Q: What does HSE06@PBE give for O₃SZr₂ (space group Pmm2, #25)?
A: The theoretical band gap Eg is 3.31 eV.

Task: estimate the DFT-PBE result for ordered Hf₀.₇₅Zr₀.₂₅O₂ (space group P-4m2, #115) ([100] axis strained by +1.5%, remaining dimensions unchanged) (remark: doubtful: the differences between the cells may be largely numerical noise or rounding).
Answer: conduction-band effective mass 1.03 m_e

Task: estimate the PET-OMat-S (machine-learned potential) result for CdHgSSe (space group P3m1).
Answer: lowest optical phonon frequency at Γ (imaginary shown as negative) 31.85 cm-1

Task: estimate the DFT-PBEsol result for C₄SiTi₆V (space group P-6m2, #187) (+3% (10-10) biaxial strain, out-of-plane dimension fixed).
Answer: mean nearest-neighbour (NN) spacing 2.220 Å, shortest V–neighbor distance in the first coordination shell 2.948 Å and longest V bond length in the first coordination shell 3.102 Å

Q: What does PET-OMAD-S (machine-learned potential) give for ordered W₀.₅Mo₀.₅B₂ (space group R-3m, #166) (biaxially strained by -0.75% in the (10-10) plane)?
A: The strain-induced change in total energy is 2.270 meV/atom and the ⟨σ∥⟩ (tension positive) is -5.324 GPa.

Task: estimate the GW (G0W0 from PBE) result for HfSiO4 (space group F-43m).
Answer: theoretical band gap Eg 6.93 eV
Experimentally, HfSiO4 (amorphous) has a band gap of 6.0 eV.

Q: What does DFT-PBEsol give for Ni2GeSi (space group P21/m) (at 5 GPa)?
A: The longest Si bond length in the first coordination shell is 2.366 Å and the relative volume change is -2.797 %.

Task: estimate the PET-OMAD-S (machine-learned potential) result for Nb₂W₃ (space group Fmmm, #69) (remark: without LO-TO splitting).
Answer: highest-frequency Γ mode without LO–TO splitting 205 cm-1

Task: estimate the WC result for Ruddlesden–Popper FFeO₃Sr₂ (FM state).
Answer: largest atomic spin magnetic moment 3.326 μB

Task: estimate the DFT-PBE result for rock-salt PbS (remark: without LO-TO splitting).
Answer: highest-frequency Γ mode without LO–TO splitting 44 cm-1
As measured, PbS (Fm-3m) has a highest zone-centre phonon of 65 cm⁻¹ (at 300 K).

Q: What does SevenNet-l3i5 (machine-learned potential) give for PbSSeSn (space group R3m, #160) (remark: without LO-TO splitting)?
A: The highest-frequency Γ mode without LO–TO splitting is 188 cm-1.

Task: estimate the SevenNet-0 (machine-learned potential) result for ordered Ta₁.₆Nb₀.₄Ge (space group C2/m, #12).
Answer: compression modulus 180 GPa

Task: estimate the DFT (LDA) result for CaO₂Sn (space group P4mm, #99).
Answer: atomic volume 16.5 Å³/atom

Q: What does DFT-PBEsol give for InPdSn₄Y₂ (space group P4/mmm, #123)?
A: The a-axis lattice constant is 4.601 Å, the cell length c is 8.651 Å, the ρ_calc is 7.923 g cm⁻³, the mean nearest-neighbour (NN) spacing is 3.112 Å, the shortest Y–neighbor distance in the first coordination shell is 3.066 Å and the longest Y bond length in the first coordination shell is 3.254 Å.

Task: estimate the rev-vdW-DF2 result for BaGeH₄ (space group P4/nmm, #129).
Answer: ρ_calc 4.450 g cm⁻³, mean nearest-neighbour (NN) spacing 2.126 Å, a-axis lattice constant 4.081 Å, cell length c 9.588 Å and mean first-shell distance ⟨R⟩ for the H site 2.560 Å

Q: What does DFT-PBE give for BaYAgCuO5 (space group P4mm) (-1% biaxial strain in the (001) plane) (remark: doubtful)?
A: The net magnetic moment μ is 0.05 Bohr magnetons per atom.

Task: estimate the DFT (LDA) result for Ca₂MoO₆Ti (space group Fm-3m, #225) (remark: doubtful: it includes the strain energy of another functional's geometry).
Answer: formation enthalpy -3.12 eV per atom

Task: estimate the PW91 result for zinc-blende CdS (space group F-43m, #216).
Answer: atomic volume 26.1 Å³/atom
Experiment gives CdS (F-43m) a volume of 24.81 Å³/atom (diffraction).

Task: estimate the DFT-PBE result for Na2In2GeS6 (space group Cc) (+2.25% uniaxial strain along [100], other dimensions held) (remark: doubtful).
Answer: hole conductivity effective mass (directional harmonic mean) 1.326 m_e

Task: estimate the DFT (LDA) result for MoSe₄Ta (space group P-6m2, #187) (remark: doubtful: it includes the strain energy of another functional's geometry).
Answer: formation enthalpy -0.76 eV per atom

Task: estimate the DFT-PBE result for Ni (space group Fm-3m).
Answer: Debye temperature from elastic constants 494.8 K
As measured, Ni (Fm-3m) has a Debye temperature of 390 K (fcc).

Task: estimate the DFT-PBEsol result for Co₂Fe (space group P-3m1, #164).
Answer: formation enthalpy 0.05 eV per atom

Q: What does r2SCAN+D3(BJ) give for beta-Ga₂O₃ (remark: doubtful: it includes the strain energy of another functional's geometry)?
A: The formation enthalpy is -2.07 eV per atom.
In the lab, it shows a formation enthalpy of -1089.1 kJ/mol (monoclinic, 298 K).

Q: What does PBE+D3 give for ordered Ge₀.₅Si₀.₅S₂ (space group I-4, #82) (-1.5% strain applied along the [001] axis)?
A: The theoretical band gap Eg is 2.25 eV.

Task: estimate the DFT-PBEsol result for GaN (space group P6₃/mmc, #194).
Answer: ρ_calc 7.218 g cm⁻³, mean nearest-neighbour (NN) spacing 2.128 Å, a-axis lattice constant 2.970 Å, cell length c 5.043 Å and shortest interatomic distance involving Ga 2.128 Å
When GaN (hexagonal, P63mc) is measured, the density is 6.1 g/cm³ (293 K).

Task: estimate the DFT-PBEsol result for CdLiPtSn (space group F-43m, #216) (lattice parameters set to LiMgPtSn values) (remark: without LO-TO splitting).
Answer: highest-frequency Γ mode without LO–TO splitting 322 cm-1

Task: estimate the DFT-PBEsol result for Al2PAs (space group R3m).
Answer: a-axis lattice constant 3.942 Å, cell length c 19.32 Å, ρ_calc 3.064 g cm⁻³, mean nearest-neighbour (NN) spacing 2.393 Å, shortest P–neighbor distance in the first coordination shell 2.371 Å and longest P bond length in the first coordination shell 2.396 Å

Task: estimate the DFT-PBE result for Co₃Cu₂Pt₂ (space group I4/mmm, #139).
Answer: ρ_calc 12.96 g cm⁻³, mean nearest-neighbour (NN) spacing 2.541 Å, a-axis lattice constant 2.687 Å, cell length c 24.64 Å and Cu-site bond length averaged over the 12 nearest neighbours 2.641 Å

Task: estimate the DFT-PBE result for ordered LiTa₀.₅Nb₀.₅O₃ (space group R-3, #148) ([1-100] axis strained by +2.4%, remaining dimensions unchanged) (remark: doubtful).
Answer: hole conductivity effective mass (directional harmonic mean) 1.905 m_e

Task: estimate the DFT-r2SCAN result for Al₂O₆TiY (space group P4/mmm, #123).
Answer: net magnetic moment μ 0.10 Bohr magnetons per atom

Q: What does SevenNet-l3i5 (machine-learned potential) give for CoZn3 (space group P42/mnm)?
A: The elastic stiffness constant C44 is 46.48 GPa.

Q: What does DFT-r2SCAN give for Ta2Si2CGe3 (space group Cmm2) (remark: doubtful: the cell's symmetry or starting geometry may have kept it from a lower structure)?
A: The mean density of states in a window of roughly ±0.4 eV centred on EF is 0.426 states/eV per atom.